Calculated properties

β-silicon nitride, -1.6% uniaxial deformation along [0001] by r2SCAN+rVV10 → volume per atom 10 Å³/atom [observed: unstrained Si3N4 (P63/m): volume 10.39 Å³/atom (200 K, diffraction)]
Ge2SnTe4 (C2/m), -1.6% biaxial strain in the (001) plane by PBEsol → volume per atom 29 Å³/atom